Q: What does r²SCAN+U give for Sr2NiMnO6 in P-3m1, #164?
A: The density is 5.25 g/cm³ and the energy above competing phases is 33 meV/atom.

Task: estimate the r²SCAN result for a crystal of MoSe2 with niobium doping of 10^20.7 per cm³, thermally annealed at 675 °C following 1100 °C growth at anion share 0.72 under hydrogen at 10^−4 bar.
Answer: log10 of the holes per cm³ 20.70, log10 of the solubility per cm³ 21.01 and supersaturation -0.214 eV

Task: estimate the DFT (r2SCAN) result for Si: the Si(001) surface with 6 F added, structure 2e3b1e.
Answer: energy from the start -0.56 eV

Q: What does a hybrid's calculation of manganese's light (HSE06 ΔSCF on r²SCAN+U's structure, scaled to measurement) give for KCdPO4 in P63, #173?
A: The energy of Mn²⁺'s emission is 2.19 eV.

Task: estimate the an optimally tuned hybrid (PBE-based) result for CsGaS2-mC16 in C2/c, #15.
Answer: tuned share of exact exchange at short range 31.5 % and spread of the Wannier function that it's tuned on 2.33 Å²

Task: estimate the DFT (r2SCAN) result for Ra2BaTiO5 in P4/mmm, #123.
Answer: formation energy -3.05 eV per atom

Q: What does hybrid DFT (HSE06) give for BaGe2Cl6 in C2/m, #12?
A: The calculated least direct gap is 3.45 eV.

Task: estimate the hybrid DFT (HSE06) result for Mg8Os3SiH18 in Cmmm.
Answer: calculated band gap 2.22 eV

Task: estimate the DFT (r2SCAN) result for hydrogen in an interstitial position in Ta2BeB3 in Fmmm, #69.
Answer: binding energy of one added H atom -1.86 eV, volume that one added H atom takes up 2.6 Å³ and change of the cell's net moment with one H atom added 0.00 μB

Q: What does DFT (r2SCAN) give for Ca3Pb2Bi2O12 in R-3?
A: The formation energy is -1.73 eV per atom.

Q: What does hybrid DFT (HSE06) give for Rb2PtBr4 in P4/mmm?
A: The calculated least direct gap is 2.92 eV.

Q: What does r²SCAN+rVV10 give for La2Ru2Rh in Cmce, #64?
A: The formation energy is -0.28 eV per atom.